Computed values

Compound & Symmetry & Method & Mean atomic volume [Å^3/atom] & observed \\
\hline
CsPd$_2$S$_3$ & R-3m & r²SCAN+rVV10 & 24.8 & - \\
Y4HfRh5 & P4/mmm & r²SCAN & 19.4 & - \\
Y$_2$Ni$_5$Si$_4$ & Fmmm & r²SCAN & 14.6 & - \\
Y$_3$CuSe$_6$ & P2$_1$/m & r²SCAN & 23.2 & - \\
KInCl$_2$ & P4/mmm & r²SCAN+rVV10 & 30.9 & - \\
Sc$_4$CoGa$_{12}$ & Im-3m & r²SCAN & 16.4 & - \\
Sm$_6$IO$_{12}$ & R-3 & r²SCAN & 14.8 & - \\
C$_{16}$H$_{24}$CoKO$_{10}$ & R3 & r²SCAN+rVV10 & 10.0 & - \\
Tl3Mn2Br2Cl5 & I4/mmm & r²SCAN+U+rVV10 & 27.2 & - \\
weberite Na$_2$CuInF$_7$ & - & r²SCAN+U & 12.8 & - \\
CsTlRuF$_6$ & Imm2 & r²SCAN & 21.2 & - \\
Fe$_2$Rh$_5$Pt$_5$ & C2/m & r²SCAN & 14.2 & - \\
Rb$_3$TcF$_8$ & P6$_3$mc & r²SCAN & 17.2 & - \\
Rb$_6$Br$_5$ & C2/m & r²SCAN+rVV10 & 44.1 & - \\
Y$_6$PN$_2$S$_3$ & C2/m & r²SCAN & 19.2 & - \\
TiAgIn2 & P4/mmm & r²SCAN & 19.4 & - \\
Ba$_2$MgAg$_7$ & P-4m2 & r²SCAN & 25.2 & - \\
Cs$_2$CaEuBi$_2$ & P-4m2 & r²SCAN+rVV10 & 45.9 & - \\
KFeHfS$_3$ & P2$_1$/m & r²SCAN & 22.2 & - \\
InI$_2$F & Immm & r²SCAN+rVV10 & 30.6 & - \\
Mn$_2$Hf$_3$S$_8$ & C2/m & r²SCAN & 21.4 & - \\
C$_{20}$H$_{10}$O$_4$ & P-1 & r²SCAN+rVV10 & 10.0 & - \\
SrZnGa$_2$Ge & Imm2 & r²SCAN & 20.7 & - \\
BaPd3P2 & C2/m & r²SCAN & 18.5 & - \\
BiCu3Cr4O12 & Im-3 & r²SCAN+U & 9.7 & - \\
Cs$_2$HfSeS$_2$ & Cmcm & r²SCAN+rVV10 & 33.6 & - \\
GdMo$_4$C$_4$ & I4/m & r²SCAN & 12.7 & - \\
IrSbS & P2$_1$/c & r²SCAN & 19.3 & IrSbS (Pca21): volume 18.23 Å³/atom (diffraction) \\
K$_2$Be(SO$_4$)$_2$·2H$_2$O & P2$_1$/c & r²SCAN & 12.2 & - \\
Zr$_3$FeIr$_2$Ga$_2$Al & Cm & r²SCAN & 16.8 & - \\
Ni$_5$PdBr$_{12}$ & C2/m & r²SCAN+U+rVV10 & 24.0 & - \\
Y$_4$MgRh$_5$ & P4/mmm & r²SCAN & 18.9 & - \\